DFT results

formula & symmetry & system & method & remark & formation energy from the elements [eV per atom] & measured \\
\hline
WMoS2Se2 & P-6m2, No. 187 & - & DFT (LDA) & - & -0.85 & - \\
Sc2ZnSnN4 & Pm, No. 6 & - & RPA@r2SCAN & doubtful: it includes the strain energy of another functional's geometry & -0.88 & - \\
V3FeN & Cmcm, No. 63 & - & MACE-MPA-0 (machine-learned potential) & - & -0.57 & - \\
EuNi2Ga & P63/mmc & - & SevenNet-l3i5 (machine-learned potential) & - & -0.43 & - \\
LuCuAl4Ge2 & R-3m & - & WC & doubtful: it includes the strain energy of another functional's geometry & -0.33 & - \\
BaLi2Ga & R-3m, No. 166 & - & optB86b-vdW & - & -0.19 & - \\
TiNb2Ru4Al & R-3m, No. 166 & ordered R-3m structure with 50% unlike-atom pairs & SevenNet-l3i5 (machine-learned potential) & - & -0.54 & - \\
Nb2RhCu3Al2 & P3m1, No. 156 & - & DFT-PBEsol & - & -0.25 & - \\
KAgO2 & C2/c, No. 15 & - & SevenNet-l3i5 (machine-learned potential) & - & -0.67 & - \\
Bi2S2Te & I4/mmm & - & SCAN+rVV10 & - & -0.07 & - \\
YCuSnS3 & P21/m & - & DFT (LDA) & doubtful: it includes the strain energy of another functional's geometry & -1.17 & - \\
Co8Ga & I4/mmm, No. 139 & - & MACE-MPA-0 (machine-learned potential) & - & -0.04 & - \\
PtAuPb2 & P-3m1 & - & RPA@r2SCAN & - & -0.14 & - \\
AgNi7 & R-3m & - & SevenNet-l3i5 (machine-learned potential) & - & 0.12 & - \\
Ti5NbNi6 & Immm & - & rVV10 & doubtful: it includes the strain energy of another functional's geometry & -0.35 & - \\
Mn5Fe2Ni7 & P4/mmm, No. 123 & - & SevenNet-l3i5 (machine-learned potential) & - & -0.07 & - \\
C15 ZrCo2 & Fd-3m & - & mBEEF & - & -0.24 & formation enthalpy -107 kJ/mol, or -0.371 eV/atom (298 K, direct synthesis calorimetry) \\
Pd4CdAg2 & Immm, No. 71 & - & DFT (r2SCAN) & - & -0.19 & - \\
Pb2Sn2HgS5 & R3m, No. 160 & - & DFT-PBEsol & - & -0.41 & - \\
Cu2CoAl4 & P4/mmm, No. 123 & - & r2SCAN+rVV10 & - & -0.27 & - \\
Bi2RuTiO6 & R-3m, No. 166 & - & rSCAN & doubtful: it includes the strain energy of another functional's geometry & -1.65 & - \\
TiW2Cu & P4mm & - & PET-MAD-S 1.6 (machine-learned potential) & - & 0.07 & - \\
MgScPt4Ge2 & Amm2, No. 38 & - & DFT (r2SCAN) & - & -0.85 & - \\
Ba2CuBr6 & I4/mmm, No. 139 & - & DFT (r2SCAN) & - & -1.89 & - \\
YTlB2O6 & R-3, No. 148 & - & hybrid DFT (HSE06) & - & -2.46 & - \\
Ca2Ni4AgSb3 & P-4m2 & - & r2SCAN+rVV10 & - & -0.47 & - \\
Pb2PdO3 & Immm, No. 71 & - & DFT-PBEsol & - & -0.77 & - \\
NiFe & P42/mmc, No. 131 & input structure in space group P42/mmc & SevenNet-l3i5 (machine-learned potential) & - & -0.09 & - \\
SrPdAl2 & P21/m, No. 11 & - & hybrid DFT (HSE06) & - & -0.70 & - \\
Hf2TaMoGe2 & Pmc21 & - & DFT-PBEsol & - & -0.66 & - \\
TiSn3S5Te3 & P3m1, No. 156 & - & HSE06+D3(BJ) & doubtful: it includes the strain energy of another functional's geometry & -0.54 & - \\
NbRh2 & I4/mmm, No. 139 & - & DFT (r2SCAN) & - & -0.31 & - \\